Simulation summary

Task: estimate the SCAN result for stannite CZTSe.
Answer: lattice constant a 5.678 Å and lattice constant c 11.384 Å
When it is measured, a = 5.692 Å (polycrystal, powder X-ray diffraction).

Q: What does rev-vdW-DF2 give for A15 niobium-germanium?
A: The lattice constant a is 5.134 Å.
As measured, it has a = 5.15 Å (A15).

Task: estimate the revTPSS result for rock salt terbium nitride.
Answer: lattice constant a 4.920 Å
Measurements on TbN (Fm-3m) find a = 4.933 Å (NaCl type).

Task: estimate the PBE result for rock salt lanthanum nitride (space group Fm3̄m, #225).
Answer: lattice constant a 5.311 Å
In the lab, LaN (Fm-3m) shows a = 5.3 Å (NaCl type).

Task: estimate the SCAN result for half-Heusler TiPtSn.
Answer: lattice constant a 6.149 Å
In experiments on it, a = 6.16 Å (diffraction).

Q: What does vdW-DF3-opt2 give for Cs2CO3 (space group P21/c)?
A: The lattice constant a is 6.091 Å, the lattice constant b is 10.152 Å, the lattice constant c is 8.009 Å and the cell angle β is 97.81 degrees.

Q: What does BEEF-vdW give for AgInTe2 (space group I-42d)?
A: The lattice constant a is 6.651 Å and the lattice constant c is 13.089 Å.
Measurements on it find a = 6.42, c = 12.59 Å (chalcopyrite, 298 K).

Task: estimate the r2SCAN+D4 result for marcasite-type ruthenium diantimonide.
Answer: lattice constant a 5.963 Å, lattice constant b 6.694 Å and lattice constant c 3.199 Å
When RuSb2 (Pnnm) is measured, a = 5.951, b = 6.674, c = 3.179 Å (X-ray diffraction, on the paper's own axes).

Task: estimate the PBE0 result for Rb2ZrF6 (space group P-3m1).
Answer: lattice constant a 6.210 Å and lattice constant c 4.874 Å
Experimentally, it has a = 6.16, c = 4.82 Å (diffraction).

Q: What does MS2 give for Ba₂B₆O₉(OH)₄ (space group P2₁, #4)?
A: The lattice constant a is 6.840 Å, the lattice constant b is 8.711 Å, the lattice constant c is 8.493 Å and the cell angle β is 100.72 degrees.

Q: What does BLYP give for UAs2 (space group P4/nmm)?
A: The lattice constant a is 4.072 Å and the lattice constant c is 8.376 Å.
When UAs2 (P4/nmm) is measured, a = 3.954, c = 8.116 Å (Cu2Sb type (C38), X-ray powder diffraction).

Q: What does HSE06+D3 give for Cd2SiO4 (space group Fddd)?
A: The lattice constant a is 5.982 Å, the lattice constant b is 9.749 Å and the lattice constant c is 11.778 Å.
Experiment gives Cd2SiO4 (Fddd) a = 6.011 Å (single crystal, single-crystal X-ray diffraction, on the paper's own axes).

Q: What does vdW-DF3-opt2 give for iron pyroborate (space group P1̄, #2)?
A: The lattice constant a is 3.097 Å, the lattice constant b is 6.472 Å, the lattice constant c is 8.862 Å, the cell angle α is 102.63 degrees, the cell angle β is 88.04 degrees and the cell angle γ is 94.63 degrees.
In the lab, it shows a = 3.231, b = 6.157, c = 9.355 Å (single crystal, single-crystal diffraction, on the paper's own axes).

Q: What does LAK give for RbOs₂O₆ (space group Fd3̄m, #227)?
A: The lattice constant a is 10.186 Å.
When it is measured, a = 10.114 Å (β-pyrochlore).

Task: estimate the optB86b-vdW result for AlB2-type scandium diboride.
Answer: lattice constant a 3.138 Å and lattice constant c 3.508 Å
In the lab, it shows a = 3.146, c = 3.517 Å (AlB2 type).

Q: What does revPBE give for α-potassium ytterbium tungstate?
A: The lattice constant a is 11.093 Å, the lattice constant b is 10.511 Å, the lattice constant c is 7.736 Å and the cell angle β is 131.61 degrees.

Q: What does r2SCAN+D4 give for half-Heusler HfPdSn?
A: The lattice constant a is 6.311 Å.
Experimentally, HfPdSn (F-43m) has a = 6.299 Å (diffraction).

Q: What does SCAN give for tetragonal diplatinum silicide?
A: The lattice constant a is 3.910 Å and the lattice constant c is 5.903 Å.
Measurements on it find a = 3.93, c = 5.92 Å (ZrH2 type).

Task: estimate the r2SCAN+rVV10 result for barium yttrium tantalate (space group Fm3̄m, #225).
Answer: lattice constant a 8.433 Å
In experiments on Ba2YTaO6 (Fm-3m), a = 8.42 Å (laboratory powder X-ray diffraction).

Task: estimate the r2SCAN+D4 result for ZrTe₃O₈ (space group Ia3̄, #206).
Answer: lattice constant a 11.286 Å
In experiments on ZrTe3O8 (Ia-3), a = 11.308 Å (293 K, diffraction).

Q: What does revPBE+D3 give for hexagonal CrH (space group P63/mmc)?
A: The lattice constant a is 2.630 Å and the lattice constant c is 4.276 Å.
Experimentally, CrH (P63/mmc) has a = 2.727 Å (hcp).

Task: estimate the r2SCAN result for wurtzite-stannite copper cadmium germanium sulfide (space group Pmn2₁, #31).
Answer: lattice constant a 7.707 Å, lattice constant b 6.545 Å and lattice constant c 6.299 Å
As measured, it has a = 7.705 Å (powder X-ray diffraction, on the paper's own axes).

Q: What does r2SCAN+rVV10 give for rutile germania?
A: The lattice constant a is 4.397 Å and the lattice constant c is 2.869 Å.
Experiment gives it a = 4.395, c = 2.859 Å (rutile).

Q: What does OFR2 give for CASN (space group Cc, #9)?
A: The lattice constant a is 9.861 Å, the lattice constant b is 5.654 Å, the lattice constant c is 5.040 Å and the cell angle β is 90.14 degrees.